Simulation summary

We ran optB88-vdW on La$_{3}$AlTl$_{3}$Sn$_{2}$ (Cm, no. 8) (remark: doubtful: it includes the strain energy of another functional's geometry) and found that its La$_{3}$Tl$_{4}$Sn$_{2}$–La$_{3}$Al$_{4}$Sn$_{2}$ mixing energy (C2/m endmembers as reference) is 26.95 meV per atom.

In the lab, SiO2 (P3121) shows a volume of 12.62 Å³/atom (diffraction). We ran PBEsol on SiO2 (P21/c) and found that its volume is 14.8 Å³/atom.

We ran r²SCAN on Li$_{3}$Zn$_{5}$Ag$_{6}$ (Amm2, no. 38) and found that its formation energy per atom is -0.12 eV/atom.

We ran PBEsol on Ti$_{6}$TaCo$_{5}$(001) (Immm, no. 71) (film thickness 18.9 Å) and found that its calculated energy gap is 0.00 eV.

When V$_\text{Ti}^{0}$ in Ti$_{2}$ZnSn (P4/mmm, no. 123) (32-atom simulation cell) is calculated with HSEsol, the mean density of states in a window of roughly ±0.4 eV centred on E$_{F}$ is 0.540 states/eV per atom.

When Pb$_\text{Al}$ (site 2 of 5) in GaAl$_{5}$As$_{4}$Sb$_{2}$ (P3m1, no. 156) (1/20 substitution) is calculated with r²SCAN (remark: doubtful: the moment doesn't fit the electron count, so bands are partly filled on this k-mesh), the total spin moment per cell is 0.556 μ_B and the largest on-site spin moment is 0.065 μ_B.

When Ga$_\text{Ge}$ (next to 4 Si) in Sn$_{3}$Ge$_{2}$Si$_{7}$ (Cm, no. 8) (1/6 substitution) is calculated with r²SCAN+SOC, the mean density of states in a window of roughly ±0.4 eV centred on E$_{F}$ is 0.073 states/eV per atom.

When Nb$_{2}$W(001) (I4/mmm, no. 139) (film thickness 19.4 Å) is calculated with HSE03, the work function is 3.87 eV.

When Mn$_{2}$Cr$_{3}$AlSe$_{8}$ (R$\bar{3}$m, no. 166) is calculated with LDA, the magnetic moment is 1.36 Bohr magnetons per atom.

When Pb$_\text{Ir}$ in LaIr$_{2}$B$_{2}$N (I4/mmm, no. 139) (1/10 substitution) is calculated with r²SCAN, the mean density of states in a window of roughly ±0.4 eV centred on E$_{F}$ is 0.293 states/eV per atom.

We ran r²SCAN on Pb2Si5Ge3O18 (Pm) and found that its electron band mass is 0.87 m0.

When GaB$_{4}$As$_{5}$(100) (Imm2, no. 44) (film thickness 6.9 Å) is calculated with PBEsol, the calculated energy gap is 0.68 eV.

When Sc$_\text{i}^{0}$ in CsScS$_{2}$ (R$\bar{3}$m, no. 166) (supercell size: 28 atoms, reference: pure elements) is calculated with PET-OMat-S (machine-learned potential), the E$_{f}$ is 1.69 eV.

When HfTaFe$_{4}$ (F$\bar{4}$3m, no. 216) is calculated with HSE06, the formation energy per atom is -0.07 eV/atom.

When Ca$_\text{Yb}$ in MgYbGa$_{4}$ (P$\bar{6}$m2, no. 187) (1/6 substitution) is calculated with r²SCAN-L (remark: doubtful), the mean density of states in a window of roughly ±0.4 eV centred on E$_{F}$ is 0.188 states/eV per atom.

When the (110) surface of SrY2Ni4Ga2 (C2/m) (7.6 Å film) is calculated with vdW-DF2, the calculated energy gap is 0.00 eV.

We ran PBEsol on SrPtAs (P-6m2) and found that its volume is 23.1 Å³/atom.

When La$_{3}$Rh$_{2}$In$_{2}$Ga (Amm2, no. 38) is calculated with vdW-DF3-opt1, the calculated energy gap is 0.00 eV.

When Ru$_{3}$RhAl$_{4}$(110) (P4/mmm, no. 123) (film thickness 8.4 Å) is calculated with r²SCAN+SOC, the work function is 4.76 eV.

When In2Al3P3S3 (Pmm2) is calculated with r²SCAN, the formation energy per atom is -0.76 eV/atom.

When RbGdO$_{2}$(11$\bar{2}$0) (R$\bar{3}$m, no. 166) (film thickness 7.0 Å) is calculated with HISS, the E$_{vac}$ − E$_{CBM}$ is 0.87 eV.

We ran HSE06 on V$_\text{B}^{0}$ in ScRh$_{2}$NiB (P4/mmm, no. 123) (supercell size: 30 atoms, reference: pure elements) (remark: doubtful: it includes the strain energy of another functional's geometry) and found that its E$_{f}$ is 2.03 eV.

We ran HISS on Ni$_{4}$Cu$_{3}$Zn(100) (I4/mmm, no. 139) (film thickness 4.0 Å) (remark: doubtful: the cells may be in different spin or electronic states, so their differences needn't come from the stated change) and found that its work function is 4.04 eV.

In the lab, IrO2 (P42/mnm) shows a = 4.49, c = 3.14 Å (rutile) and a density of 11.66 g/cm³ (tetragonal). We ran r²SCAN on rutile-type IrO$_{2}$ and found that its cell parameter a is 4.487 Å, its unit-cell parameter c is 3.162 Å, its mass per unit volume is 11.70 g/cm³, its average nearest-neighbor distance ⟨d$_{NN}$⟩ is 1.959 Å and its minimum interatomic distance is 1.959 Å.